Compound	Symmetry	Case	Functional	Volume [Å³/atom]	measured
MgH4ZnO4	P2/m	+1.2% biaxial strain in the (100) plane	MACE-MPA-0+D3(BJ) (machine-learned potential)	8	-
cubic NiBe₃	Pm3̄m	-	DFT-PBEsol	8	-
HfZr2TiO8	P2/m	+2% biaxial strain in the (001) plane	DFT-PBEsol	12	-
cubic perovskite CsHgF3	Pm-3m	-1% biaxial strain in the (001) plane	PET-MAD-S 1.6 (machine-learned potential)	19	unstrained CsHgF3 (Pm-3m): volume 19.09 Å³/atom (diffraction)
tetragonal SnBiSbS₄	I4̄m2	at 1 GPa	DFT-PBE	25	-
orthorhombic ZrNiSi₄	Amm2	at 4 GPa	DFT-PBE	14	-
Hg3SeTe2	P3m1	-	DFT-PBEsol	33	-
hexagonal Sb₂GaP₃	P6̄m2	-	MACE-MPA-0 (machine-learned potential)	26	-
face-centered cubic aluminum	-	-	EAM (force field)	17	volume 16.60 Å³/atom (diffraction)
tetragonal RhCuAl₂	P4/mmm	-	DFT-r2SCAN	13	-
orthorhombic Ti₃MoN₂	Imm2	+1.5% uniaxial strain along [010]	DFT-r2SCAN	13	-
Cr3Si-type triniobium aluminide	-	-0.5% biaxial strain in the (110) plane	DFT-r2SCAN	17	-